compound	space group	case	method	remark	result	measured
MnRuPtGa	F-43m	-	PET-OMat-S (machine-learned potential)	-	isotropic shear modulus μ (Hill approximation) 78.99 GPa; Young's modulus E in the Hill approximation 207.5 GPa; single-crystal elastic constant C11 252.3 GPa; single-crystal elastic constant C12 152.0 GPa; single-crystal elastic constant C44 107.0 GPa; Voigt-Reuss-Hill Poisson ratio ν_VRH 0.314	-
hexagonal cadmium monosulfide	-	+1.2% biaxial strain in the (11-20) plane	CHGNet 0.3.0 (machine-learned potential)	-	mean atomic volume 26 Å3/atom	unstrained CdS (P63mc): volume 25.12 Å³/atom (diffraction)
copper indium phosphorus selenide (CuInP2Se6)	-	nanosheet, -2% uniaxial strain along a shortest lattice vector	r2SCAN meta-GGA	doubtful: the cell may not be fully relaxed	electron affinity 4.2 eV	-
SnSi2Ge3	Imm2	-	GLLB-SC	-	hole effective mass (harmonic mean over directions) 0.126 m₀	-